Crystal  Symmetry  System  Functional  Result  experiment
ordered HfS$_{1.5}$Te$_{0.5}$  P3m1, #156  -  rev-vdW-DF2  volume 24 Å³ per atom  -
Co$_{3}$Ni$_{3}$Pd$_{2}$  P3m1, #156  -  AM05  density of states within about 0.2 eV of the Fermi energy 1.185 states/eV per atom; electron spin polarization in an energy window around E$_{F}$ -71.40 %; maximum spin magnetic moment on a single atom 1.805 Bohr magnetons  -
HfMnNSn  Cmcm, #63  -  MS-B86bl  calculated band gap 0.0 eV  -
Br$_{3}$FH$_{2}$Sc$_{2}$  P3m1, #156  -  PET-MAD-S 1.6+D3(BJ) (machine-learned potential)  compression modulus 43 GPa  -
wurtz-kesterite Cu$_{2}$S$_{4}$SiZn  -  -  revPBE0  calculated band gap 3.9 eV  Cu2S4SiZn (phase not stated): optical gap = 3.25 eV (300 K, unpolarized, absorption)
AsGeSe  Pnna, #52  +1.5% uniaxial strain along [100]  revTPSS  calculated direct band gap 1.729 eV  -
CrNaO$_{2}$  C2/m, #12  on the lattice of InCrO2  DFT (PBEsol)  maximum spin magnetic moment on a single atom 2.627 Bohr magnetons  -
PSeU  P4/nmm, #129  +2.4% uniaxial strain along [001]  r2SCAN meta-GGA  density of states within about 0.2 eV of the Fermi energy 0.829 states/eV per atom; electron spin polarization in an energy window around E$_{F}$ 84.50 %; maximum spin magnetic moment on a single atom 2.429 Bohr magnetons; energy relative to the unstrained structure 2.706 meV per atom; uniaxial normal stress (compression negative) 1.713 GPa  unstrained PSeU (ZrSiS type, P4/nmm): ordered moment = 1.4 μB (for U)
ordered Hf$_{0.5}$Ti$_{0.5}$NiSi  Amm2, #38  -  DFT-LDA  density of states within about 0.2 eV of the Fermi energy 0.583 states/eV per atom  -
AlCNNb  P4/mmm, #123  -  DFT (PBEsol)  ΔH$_{f}$ -0.7 eV atom⁻¹  -
BeHgMgS$_{3}$  P3m1, #156  -  PET-OMAD-S+D3(BJ) (machine-learned potential)  modulus of rigidity (Hill average) 20.25 GPa; E$_{VRH}$ 55.28 GPa; c$_{11}$ 89.00 GPa; c$_{12}$ 51.07 GPa; c$_{13}$ 50.98 GPa; c$_{33}$ 141.0 GPa  -
Pb4Fe3O8Cl  P4/mmm  at 3 GPa  DFT (PBEsol)  density of states within about 0.4 eV of the Fermi energy 0.409 states/eV per atom; electron spin polarization in an energy window around E$_{F}$ -67.05 %; maximum spin magnetic moment on a single atom 3.478 Bohr magnetons  Pb4Fe3O8Cl (P4/mmm): ordered moment = 3.94 μB (for Fe, at 10 K, by neutron diffraction, on a powder)
Cu$_{4}$GeSiTi$_{3}$  P$\bar{6}$, #174  -  PET-OMAD-S (machine-learned potential)  compression modulus 144 GPa  -
In2Li2SrP2  R-3m  -  r2SCAN meta-GGA  volumetric mass density 4.285 g/cm^3; mean NN distance 2.671 Å; unit-cell edge length a 4.197 Å; c 29.95 Å; average nearest-neighbor distance at the 11-coordinate In site 3.231 Å  -
C$_{8}$H$_{6}$S$_{2}$  P2$_{1}$/c, #14  -  SCAN  effective mass of electrons 2.87 m₀  -
NiV  P4/mmm, #123  +0.5% uniaxial strain along [001]  MACE-MPA-0 (machine-learned potential)  volume 12 Å³ per atom  -